{"compound": "Nb5Al3", "space_group": "Cmmm", "system": "on the lattice of Nb5In3", "method": "optB88-vdW", "computed band gap [eV]": 0.00}
{"compound": "TiTe", "space_group": "I41md", "experiment": "TiTe (P63/mmc): volume 20.34 Å³/atom (diffraction)", "method": "r2SCAN+SOC", "cell volume per atom [Å3/atom]": 21.2}
{"compound": "GaRuSr", "space_group": "P4/nmm", "method": "MACE-MPA-0 (machine-learned potential)", "bulk elastic modulus [GPa]": 24}
{"compound": "W5Mo4", "space_group": "I4/mmm", "system": "-1% biaxial strain in the (100) plane", "method": "EAM (force field)", "frequency of the lowest Γ-point optical mode (negative values denote imaginary frequencies) [cm⁻¹]": 113.9}
{"compound": "Co₂Gd₂Ge₃Si₃", "space_group": "C2", "method": "HSE06 hybrid DFT", "electronic DOS in a window of about ±0.4 eV centered on the Fermi energy [states/eV per atom]": 0.241, "degree of spin polarisation around EF [%]": 1.14, "largest local spin magnetic moment μ_spin [Bohr magnetons]": 7.085, "ΔE_mix vs. I4mm GdCoSi₃ and I4mm GdCoGe₃ [meV/atom]": 22.01}
{"compound": "Co₂GaGe₂", "space_group": "P-3m1", "method": "HSEsol", "electronic DOS in a window of about ±0.2 eV centered on the Fermi energy [states/eV per atom]": 0.226}
{"compound": "Hg₂S₄Si", "space_group": "I-4", "method": "MACE-MPA-0 (machine-learned potential)", "Voigt–Reuss–Hill shear modulus [GPa]": 17.20, "E_VRH [GPa]": 43.45, "C11 [GPa]": 49.62, "C12 [GPa]": 31.28, "C13 [GPa]": 19.74, "C33 [GPa]": 39.82}
{"compound": "FH₃K₄", "space_group": "I4/mmm", "method": "PET-MAD-S 1.6 (machine-learned potential)", "frequency of the lowest Γ-point optical mode (negative values denote imaginary frequencies) [cm⁻¹]": 90.46}